First-principles data

In experiments on AuIn (phase not stated), the formation enthalpy is -10.8 kcal/mol (298.15 K). When AuIn in P4/mmm is calculated with PET-OMAD-S (machine-learned potential), the formation energy is -0.11 eV/atom.
When the (001) surface plane of Ta₂NbC₃ in I4/mmm (film thickness 6.7 Å) is calculated with DFT (PBEsol), the work function is 3.58 eV.
When the (11-20) surface of In3NPAs in P3m1 (6.0 Å film) is calculated with DFT (PBEsol), the surface energy is 0.56 J/m2.
We ran vdW-DF-cx on a sheet of InTe in R3m (1 layer) and found that its electron affinity is 3.99 eV.
We ran DFT (PBEsol) on Ba₃Sr₂CdO₆ in Pmmm and found that its density is 6.024 g/cm³, its mean distance to the nearest neighbour is 2.602 Å, its lattice constant a is 3.737 Å, its lattice constant b is 5.276 Å, its lattice constant c is 11.12 Å and its mean distance from Sr to its 6 nearest neighbours is 2.661 Å.
In experiments on bulk Cu2WS4 (I-42m), the band gap is 2.1 eV (powder, diffuse reflectance). When a nanosheet of Cu₂WS₄ in P-42m (1-layer-thick film) is calculated with hybrid DFT (HSE06), the calculated band gap is 2.52 eV.
When SnSiO4 in C2221 is calculated with SevenNet-0 (machine-learned potential), the volume is 17.8 Å³/atom.
When the (010) surface plane of W₅Mo in Cmmm (film thickness 6.8 Å) is calculated with DFT (PBE), the surface energy is 3.27 J/m2.
Experimentally, the (001) surface of Ir (Fm-3m) has a work function of 5.67 eV (fcc, single crystal, (001) face). We ran vdW-DF-C09 on the (001) surface of fcc Ir in Fm-3m (15.3 Å film) and found that its work function is 5.24 eV.
We ran DFT (PBE) on ordered NiGe₀.₅Si₀.₅ in P2₁/m and found that its volume is 13.0 Å³/atom.
We ran DFT (PBEsol) on the (010) surface plane of TiMoPt₂Ni₂ in Cm (film thickness 5.5 Å) and found that its mean distance to the nearest neighbour is 2.457 Å, its distance between the film's outermost nuclei is 4.298 Å and its shortest distance between two atoms is 2.393 Å.
When a film with its surfaces parallel to the (110) planes of ZnO (ca. 9 Å thick, outermost zinc exchanged for nickel) is calculated with HSEsol, the largest spin moment on one atom is 1.692 μB.
We ran DFT (PBE) on SiGe₂C₂ in Cm and found that its mean distance from Si to its nearest neighbour is 2.106 Å and its mean distance from Ge to its nearest neighbour is 2.048 Å.
When a nanosheet of ordered In₀.₇₅Ga₀.₂₅Te in Pm (2 ML) is calculated with PBEsol+D3(BJ) (remark: doubtful), the ionization potential is 5.11 eV.
We ran PBE0@PBE on L-SbOF in Pnma and found that its calculated widest gap near the Fermi level is 4.861 eV and its calculated gap between filled and empty levels is 4.861 eV.
As measured, NiSi (Pnma) has a formation enthalpy of -83.9 kJ/mol (298 K). When MnP-type NiSi in Pnma is calculated with DFT (PBEsol) (remark: doubtful: it includes the strain energy of another functional's geometry), the formation energy is -0.57 eV/atom.
When Cs₃Cu₂AuZr₃N₆ in C222 is calculated with DFT (PBEsol) (remark: doubtful: the cell and its end members may not have kept one structure), the energy of mixing from CsCuZrN2 and CsAuZrN2 in the P-4m2 structure is -6.616 meV/atom.
We ran PBE+D3(BJ) on ZrTe₅ in Cmcm and found that its formation energy is -0.48 eV/atom.
We ran DFT (PBEsol) on the (11-20) surface of ScZnInO4 in R3m (8.6 Å film) (remark: doubtful: it includes the strain energy of another functional's geometry) and found that its surface energy is 1.11 J/m2.
When chlorine at the sulfur position (ClS) in a sheet of WS₂ (1 of 24 replaced) is calculated with DFT (PBE), the lattice constant a is 3.194 Å, the height between the outermost atoms is 3.233 Å, the mean distance from the doped site to its 3 nearest neighbours is 2.521 Å and the change in area per atom is 0.496 %.
We ran DFT (PBEsol) on ordered Sn₀.₅Ge₀.₅ in Iba2 and found that its calculated band gap is 0.00 eV.
When ordered BaZn₀.₅Cd₀.₅OSe in Pm is calculated with DFT (PBE), the volume is 24.1 Å³/atom.
We ran PET-OMAD-S (machine-learned potential) on the (11-20) surface of MoOs in P-6m2 (8.3 Å film) and found that its surface energy is 3.12 J/m2.
When the (11-20) surface plane of SrCdZnAs₂ in P3m1 (film thickness 8.6 Å) is calculated with DFT (PBE), the ionization potential is 3.93 eV.